First-principles data

In experiments on unstrained CdTe (F-43m), the highest zone-centre phonon is 141 cm⁻¹ (Raman scattering). DFT-r2SCAN gives hexagonal CdTe (ε_biax = +3% in the (11-20) plane) (remark: without LO-TO splitting) a highest Γ-point phonon frequency of 131 1/cm. MACE-MPA-0 (machine-learned potential) predicts that In2Sb [P63/mmc] has a lowest zone-center optical phonon frequency (negative if imaginary) of -27.08 1/cm. RPA@r2SCAN predicts that Co2LaSn2Zr [P-3m1] has an E_f of -0.55 eV atom⁻¹. DFT-r2SCAN predicts that IrNbTaTi [F-43m] (ε_biax = -1% in the (001) plane) (remark: without LO-TO splitting) has a highest Γ-point phonon frequency of 263 1/cm. DFT-PBEsol predicts that CdLiRbS2 [I-4m2] has an ε(0) of 11.0. Experiment gives MgP2Si (I-42d) at ambient pressure a band gap of 2.2 eV. DFT-HSE06 predicts that chalcopyrite MgP2Si (at p = 1.5 GPa) has a theoretical direct band gap of 1.946 eV. DFT-PBEsol gives In4N2PSb [P3m1] (-3% (0001) biaxial strain, out-of-plane dimension fixed) (remark: doubtful) an E_strain of 19.98 meV atom⁻¹. HSEsol gives Zr2Co2Ag [Immm] (+1.5% biaxial strain in the (001) plane) a V/N of 16.6 A^3/atom.